DFT results

Calculations on ScBiS3 (R3c) (-1% biaxial strain in the (0001) plane) with PBEsol yield a V/N of 23.1 Å³/atom. Calculations on Fe3Pd2Ni (Imma) (-0.8% biaxial strain in the (001) plane) with PBEsol yield a distance from iron to the furthest atom in its first coordination sphere of 2.743 Å and a strain perpendicular to the (001) plane of 0.984 %. With r2SCAN+rVV10+SOC, we obtain for CsCuF6 (R-3) a V/N of 15.5 Å³/atom. With r2SCAN, we obtain for Ba2SnBi5 (I4mm) (remark: without LO-TO splitting) a top zone-centre optical mode of 112 cm⁻¹. Calculations on TiMoPbC (P63mc) with r2SCAN+SOC yield a density of electronic states g(E) within roughly 0.2 eV on either side of the Fermi level of 0.372 states/eV per atom. With optPBE-vdW, we obtain for MoZn (I4/mmm) (+1% biaxial strain in the (100) plane) a density of electronic states g(E) within roughly 0.2 eV on either side of the Fermi level of 0.399 states/eV per atom. With HSEsol, we obtain for skippenite (Bi2Se2Te) (R-3m) (ε = +3.6% along [0001], all other strain components zero) a theoretical energy gap of 1.42 eV. Measurements on unstrained Bi2Se2Te (alloy, R-3m) find a band gap of 0.25 eV (ARPES at 10-80 K). Calculations on Sr5LaN4 (C2/m) (ε_biax = +0.5% in the (100) plane) with vdW-DF-cx (remark: doubtful: the average over energy may be far from the value at the Fermi level itself, and can even change the other way) yield a density of electronic states g(E) within roughly 0.2 eV on either side of the Fermi level of 0.291 states/eV per atom. Calculations on ZrPdCuTl (F-43m) with SevenNet-0 (machine-learned potential) (remark: without LO-TO splitting) yield a top zone-centre optical mode of 136 cm⁻¹. Calculations on Hf2PtGe (P21/m) (ε_biax = +1.5% in the (001) plane) with HSE06 yield a V/N of 19.2 Å³/atom. Calculations on Ni2In (P-3m1) with HSE06 yield a density of electronic states g(E) within roughly 0.2 eV on either side of the Fermi level of 0.395 states/eV per atom. Calculations on MnS2 (P-3m1) (+2.4% biaxial strain in the (0001) plane) with MVS yield a density of electronic states g(E) within roughly 0.2 eV on either side of the Fermi level of 0.198 states/eV per atom, a Fermi-surface average of vF of 4.007 10⁵ m/s, a DOS spin polarization near EF of 85.01 % and a largest atomic spin magnetic moment of 3.400 Bohr magnetons. In the lab, unstrained MnS2 (pyrite, Pa-3) shows an ordered moment of 5 μB (for Mn). With MACE-MPA-0 (machine-learned potential), we obtain for K5PtAgO2 (P4/mmm) (remark: without LO-TO splitting) a top zone-centre optical mode of 436 cm⁻¹. Calculations on InSb3Al4N8 (R3m) (on the lattice of InGa3Al4N8) with r2SCAN yield an average distance from each atom to its closest neighbor of 1.888 Å and a mean bond length between the Sb site and its 4 nearest neighbours of 2.122 Å. Calculations on Ni3Pd (Imm2) with r2SCAN yield a theoretical energy gap of 0.00 eV. Calculations on PtNi3Se6 (R3) with PBEsol+DMFT yield a theoretical energy gap of 0.00 eV.